tetragonal CuZr2, (0 0 1) face, d_slab = 16.6 Å
functional: GGA-PBEsol
DOS near E_F (about ±0.2 eV): 1.292 states/eV per atom

GaP, (1 1 0) face, d_slab = 9.6 Å
functional: DFT-LDA
E_vac − E_VBM: 5.51 eV
lab value: ionisation energy 6.01 eV ((110) face)

Ga2S3 (space group Imm2)
functional: DFT-LDA
unit-cell parameter a: 3.628 Å
lattice constant b: 10.91 Å
unit-cell edge length c: 5.201 Å
calculated density: 3.802 g/cc
mean distance to the closest neighbouring atom: 2.251 Å
minimum interatomic distance: 2.212 Å
lab value: Ga2S3 (α): density 3.65 g/cm³

AlCo4Fe3 (space group Im-3m, No. 229)
functional: DFT-LDA
remark: doubtful: the average over energy may be far from the value at the Fermi level itself, and can even change the other way
DOS near E_F (about ±0.4 eV): 0.853 states/eV per atom
DOS spin polarization near E_F: -36.25 %

PtY2Zn (space group P4/mmm, No. 123), (1 1 0) face, d_slab = 12.6 Å
functional: DFT-LDA
remark: doubtful: it includes the strain energy of another functional's geometry
surface energy σ: 1.25 J m⁻²

Al3GaP4 (space group P-43m)
functional: GFN1-xTB (tight binding)
formation energy referenced to the F-43m phases of AlP and GaP: -35.20 meV per atom

ordered In0.5Al0.5P0.5As0.5 (space group P3m1, No. 156), sulfur-for-phosphorus substitution, sublattice concentration 1/9
functional: GGA-PBE
remark: doubtful
net μ_spin per cell: 0.396 Bohr magnetons
maximum local spin moment: 0.009 Bohr magnetons

cubic BaO3Zr (space group Pm-3m, No. 221), neutral zirconium interstitial, 40 atoms per supercell, pure elements as reference
functional: GGA-PBEsol
remark: doubtful
energy of formation: 6.33 eV

ordered Sn0.5Ge0.25Si0.25O2 (space group Cmm2, No. 35)
functional: GGA-PBEsol
unit-cell parameter a: 6.406 Å
lattice constant b: 6.422 Å
unit-cell edge length c: 6.018 Å

ordered Ga0.5Al0.5As0.5Sb0.5 (space group R3m, No. 160), germanium-for-arsenic substitution, +2% biaxial strain in the (0001) plane (indexed on the ordered cell), 1 in 7
functional: GGA-PBE
unit-cell parameter a: 4.307 Å
unit-cell edge length c: 20.69 Å
average distance from the dopant site to its 4 nearest neighbors: 2.525 Å
relative change in volume per atom: 0.552 %

ordered In0.5GaAl0.5O3 (space group R3, No. 146), neutral antisite gallium on the aluminum sublattice, 40 atoms per supercell, pure elements as reference
functional: MACE-MPA-0 (machine-learned potential)
energy of formation: 2.96 eV

ordered Ti0.25Zr0.75S0.25Se1.75 (space group P3m1, No. 156), neutral zirconium-site vacancy (site 2 of 3), 36-atom simulation cell
functional: DFT-LDA
DOS near E_F (about ±0.4 eV): 0.456 states/eV per atom

A15 Nb3Sb
functional: rSCAN
mean atomic volume: 18.6 Å³/atom
lab value: volume 18.24 Å³/atom (diffraction)

Co3Mo (space group Pm-3m, No. 221)
functional: PET-OMat-S (machine-learned potential)
E_form: -0.01 eV atom⁻¹
lab value: Co3Mo (P63/mmc): formation enthalpy -21.2 kJ/mol (298 K, solid-electrolyte emf data)

wurtzite AlAs (space group P63mc), (10-10) surface, 13.9 Å film
functional: GGA-PBEsol
calculated smallest valence-to-conduction band gap at the same k-point: 1.565 eV
lab value: bulk AlAs (zincblende, F-43m): smallest direct gap 3.03 eV (300 K, excitonic gap, high impurity content, photoluminescence)

ordered Ge0.5Si2.5N4 (space group Pm, No. 6)
functional: HSE03
calculated largest energy gap near the Fermi level: 5.397 eV
calculated gap between the highest occupied and lowest unoccupied levels: 5.397 eV